DFT results

rSCAN run on B2 CoSi finished: mean Fermi velocity ⟨vF⟩ = 2.597 10⁵ m/s, spin polarization P close to the Fermi level = -65.01 %, max. atomic spin moment ms = 0.935 μB
MACE-MPA-0 (machine-learned potential) run on FeCoAl2 [I4_1/amd, No. 141] finished: VRH shear modulus G = 115.9 GPa, Young's modulus (Voigt–Reuss–Hill average) = 284.5 GPa, maximum zone-centre phonon frequency ω_max of the modelled cell = 367.1 1/cm, E − E(P4/mmm order, 33% unlike pairs) = -3.568 meV atom⁻¹, Poisson's ratio (Voigt–Reuss–Hill average) = 0.227, longitudinal sound velocity vl (polycrystalline) = 7.368 km/s
LDA run on PbBeZn2Te4 [P3m1, No. 156] finished: conduction-band effective mass = 0.66 m₀
HSE run on AlCoNiCu [Pmmm, No. 47] (remark: doubtful; without LO-TO splitting) finished: highest phonon wavenumber at q = 0 (without LO–TO splitting) = 326 1/cm
BEEF-vdW run on FePdS2 [P-6m2, No. 187] finished: net spin moment = 0.49 μ_B/atom
PET-OMAD-S (machine-learned potential) run on La4Y2Ge3Se3 [Cm] finished: bulk modulus K = 60 GPa
r2SCAN+D4 run on Bi2Sb4SeTe8 [P3m1, No. 156], [1-100]–[11-20] shear strain: +2.25% finished: calculated band gap = 0.29 eV
vdW-DF-C09 run on LaBi2O4Cl [P4/mmm, No. 123] finished: harmonic mean of the directional hole effective masses = 1.017 m₀
r²SCAN run on BaNb2O6 [Pmma, No. 51], +2.4% biaxial strain parallel to (001) finished: strain energy = 14.40 meV atom⁻¹, avg. in-plane stress (+ = tension) = 6.791 GPa
MACE-MPA-0 (machine-learned potential) run on ordered ZnSe0.8Te0.2 [I4/mmm, No. 139] (remark: without LO-TO splitting) finished: highest phonon wavenumber at q = 0 (without LO–TO splitting) = 170 1/cm
SevenNet-l3i5 (machine-learned potential) run on BaSr3Au4Sn4 [C2/m, No. 12] finished: formation energy from the elements = -0.72 eV per atom
PBEsol+SOC run on CoPtCu2Al4 [P4mm, No. 99] finished: net spin moment = 0.05 μ_B/atom
HSE06+D3(BJ) run on WTiMoS6 [P3m1, No. 156] finished: formation energy from the elements = -1.16 eV per atom
r²SCAN run on Pt3Cu2 [R-3m, No. 166], pressure: 20 GPa finished: calculated band gap = 0.00 eV
GGA-PBEsol run on Y2S2Se [Immm] finished: volume per atom = 26.7 Å³/atom
GGA-PBEsol run on LaGa2 [P6/mmm, No. 191], lattice fixed to that of CaGa2 finished: calculated band gap = 0.00 eV; vs measured: unstrained LaGa2 (P6/mmm): band gap = 0 eV (a metal, no gap)
LDA run on AgCN [R3m, No. 160], +0.5% biaxial strain parallel to (11-20) (remark: doubtful: it relaxed to a cell whose proportions differ from the given one's by over 8%) finished: calculated band gap = 2.39 eV
vdW-DF3-opt2 run on PbLa2Se3 [P-3m1] finished: volume per atom = 28.6 Å³/atom
PET-MAD-S 1.6 (machine-learned potential) run on Cu3PTe4 [I-42m, No. 121] finished: VRH shear modulus G = 22.57 GPa, Young's modulus (Voigt–Reuss–Hill average) = 59.79 GPa, elastic constant C11 = 76.09 GPa, elastic constant C12 = 49.15 GPa, elastic constant C13 = 47.11 GPa, elastic constant C33 = 73.24 GPa
N12-SX run on In2Se [P-3m1, No. 164] finished: calculated band gap = 0.00 eV
HSE run on α-UH2O4, +1% biaxial strain parallel to (100) (remark: doubtful) finished: conduction-band effective mass = 3.91 m₀
r²SCAN run on double perovskite LiLa2NbO6 finished: formation energy from the elements = -3.39 eV per atom
PBEsol+D3(BJ) run on anti-ReO3 Cu3N finished: volume per atom = 13.0 Å³/atom; vs measured: volume = 13.87 Å³/atom (diffraction)
rMS-RPBEl run on CoGaGe [P4/nmm, No. 129] finished: calculated band gap = 0.00 eV